{"compound": "ordered Sc0.5Al0.5N", "system": "(001)-cut slab, around 8 Å thick, {100} surface in the parent cubic setting, substitutional Ga on the outermost Sc sites", "method": "HSE06", "EA [eV]": 3.60}
{"compound": "anti-CdI2-type Ti2O", "system": "W_Ti center, on 1 of 18 sublattice sites", "method": "AM05", "N(E) within ~0.4 eV of EF [states/eV per atom]": 0.476}
{"compound": "Au2Sb (0001)", "space_group": "P63/mmc", "system": "12.8 Å thick film", "method": "rVV10", "N(E) within ~0.2 eV of EF [states/eV per atom]": 0.454}
{"compound": "IrNiSi", "space_group": "P4/nmm", "system": "neutral Ir_Ni center, 24-atom host supercell", "method": "r²SCAN", "N(E) within ~0.4 eV of EF [states/eV per atom]": 0.730}
{"compound": "La5Zn2Sn", "space_group": "I4/mcm", "observed": "a = 8.328, c = 14.334 Å (293 K, diffraction)", "method": "r²SCAN", "unit-cell edge length a [Å]": 8.616, "length of lattice vector c [Å]": 13.26}
{"compound": "Zr2Mo3Si4", "space_group": "P21/c", "method": "HSE06", "N(E) within ~0.4 eV of EF [states/eV per atom]": 0.461}
{"compound": "ZrZn3", "space_group": "P63/mmc", "system": "neutral V_Zn center, Zn-rich environment, 24 atoms per supercell", "method": "LDA", "remark": "doubtful: it includes the strain energy of another functional's geometry", "energy of formation [eV]": 1.77}
{"compound": "Sr4PtAg", "space_group": "P4/mmm", "system": "neutral V_Sr center, 24-site supercell, all Δμ = 0 relative to the elemental phases", "method": "HSE06", "remark": "doubtful: it includes the strain energy of another functional's geometry", "energy of formation [eV]": 0.56}